Q: What does r2SCAN+rVV10 give for CuPtAsSe$_2$ (space group Cmc2$_1$, no. 36)?
A: The atomic volume is 19.2 Å³ per atom.

Task: estimate the r2SCAN+rVV10, against HSE06's band edges result for the Cd$_\text{i}$ defect in AgCd$_2$AlTe$_4$ (space group I$\bar{4}$2m, no. 121).
Answer: defect donor level below the conduction band edge 0.54 eV and depth of the defect's deepest level from the nearer band edge 0.81 eV

Q: What does HSE06 give for KSmTe2 (space group R-3m) (remark: 4f levels left out)?
A: The computed lowest direct bandgap is 2.84 eV and the computed band gap with SOC is 1.64 eV.

Q: What does r2SCAN give for the (001) surface of CaAu3Sn2 (space group C2/m)?
A: The surface energy per unit area is 0.56 J m⁻².

Q: What does r2SCAN give for CuMnO2 (space group C2/m)?
A: The atomic volume is 11.4 Å³ per atom.
Experimentally, it has a volume of 11.38 Å³/atom (diffraction).

Q: What does r2SCAN give for Ir3PrB2 (space group No. 191)?
A: The atomic volume is 13.8 Å³ per atom.
As measured, Ir3PrB2 (P6/mmm) has a volume of 13.60 Å³/atom (diffraction).

Task: estimate the r2SCAN result for TlSe-type In$_{0.5}$Ga$_{0.5}$Se (space group I4/mcm, no. 140).
Answer: crystallographic density D$_x$ 5.45 g cm⁻³, E$_{compound}$ − E$_{competing}$ phases 100 meV/atom, E$_{coh}$ 3.16 eV/atom and DOS at E$_F$ 0.02 per eV per atom

Task: estimate the r2SCAN result for Fe5Ge2 (space group R-3m).
Answer: atomic volume 12.1 Å³ per atom

Q: What does r2SCAN+U give for a (100)-oriented surface of perovskite YTiO$_3$?
A: The energy of adsorption E$_{ad}$ of H bound to an anion is 0.61 eV.

Q: What does r2SCAN give for Pb16Zn4Ti4Nb7SbO48 (space group Cm)?
A: The formation energy per atom is -2.15 eV/atom.

Task: estimate the DD-r2SCANH with spin-orbit coupling result for tetragonal AgInS$_2$.
Answer: computed energy band gap 1.74 eV
Experimentally, AgInS2 (I-42d) has a band gap of 1.9 eV (chalcopyrite).

Q: What does r2SCAN give for a (11$\bar{2}$1)-oriented surface of Ni$_3$GaGe$_2$ (space group P6/mmm, no. 191) (nonmagnetic calculation)?
A: The electron work function is 4.68 eV.

Task: estimate the HSE06 result for RuTi8Ga7F48 (space group No. 2).
Answer: computed energy band gap 1.90 eV

Q: What does r2SCANh give for Hg$_{12}$Cd$_{11}$BeO$_{24}$ (space group C2/m, no. 12)?
A: The crystallographic density D$_x$ is 9.15 g cm⁻³ and the E$_{compound}$ − E$_{competing}$ phases is 55 meV/atom.

Task: estimate the r2SCAN+rVV10 result for zinc-blende AgI.
Answer: crystallographic density D$_x$ 5.63 g cm⁻³, E$_{compound}$ − E$_{competing}$ phases 22 meV/atom and E$_{coh}$ 2.56 eV/atom
In the lab, AgI (F-43m) shows a density of 5.67 g/cm³ (miersite, calculated from X-ray cell). In the lab, AgI (phase not stated) shows a cohesive energy of 108.3 kcal/mol.

Q: What does r2SCAN give for NiGaSn (space group F$\bar{4}$3m, no. 216)?
A: The atomic volume is 17.2 Å³ per atom.

Task: estimate the r2SCAN result for a (10$\bar{1}$2)-oriented surface of Sc$_2$Zr$_3$N$_4$ (space group P$\bar{3}$m1, no. 164).
Answer: surface energy per unit area 1.71 J m⁻²

Q: What does r2SCAN+rVV10 give for Fe$_4$AlGe (space group P3m1, no. 156)?
A: The ⟨γ⟩_Wulff is 1.845 J m⁻², the percentage of total facet area from the dominant form in the equilibrium morphology is 40 %, the flatness of the equilibrium crystal shape is 1, the degree of elongation of the equilibrium particle shape is 1.02, the sphericity of the Wulff shape is 0.95 and the nanoparticle formation energy (size 5 nm) is 0.119 eV/atom.

Q: What does r2SCAN+rVV10 give for KScO$_2$ (space group R$\bar{3}$m, no. 166)?
A: The atomic volume is 13.5 Å³ per atom.

Task: estimate the r2SCAN result for Zn$_2$TaN$_3$ (space group P6$_3$mc, no. 186).
Answer: bulk modulus B$_0$ 161 GPa

Q: What does r2SCAN+rVV10 give for AuPS$_4$ (space group P$\bar{1}$, no. 2)?
A: The crystallographic density D$_x$ is 3.86 g cm⁻³, the E$_{compound}$ − E$_{competing}$ phases is -24 meV/atom and the E$_{coh}$ is 3.46 eV/atom.

Q: What does r2SCAN give for a (201)-oriented surface of Rh$_5$Pb$_3$ (space group Pbam, no. 55) (remark: on (201), next to Rh)?
A: The activation barrier E$_a$ for H$_2$O(ads) dissociation calculated with the r2SCAN functional is 0.80 eV, the r2SCAN activation energy for H$_2$O dissociation from the gas phase is 0.31 eV, the r2SCAN final-state (FS) energy of H$_2$O split into neighbouring adsorbates is -0.17 eV and the H$_2$O dissociation TS energy (r2SCAN) is 0.31 eV.

Task: estimate the r2SCAN result for Sc$_2$OsRh (space group Fm$\bar{3}$m, no. 225).
Answer: magnetic moment per atom 0.00 μB/atom

Task: estimate the r2SCAN result for a (100)-oriented surface of Hf$_2$NbGe$_2$ (space group P4/mbm, no. 127).
Answer: electron work function 3.98 eV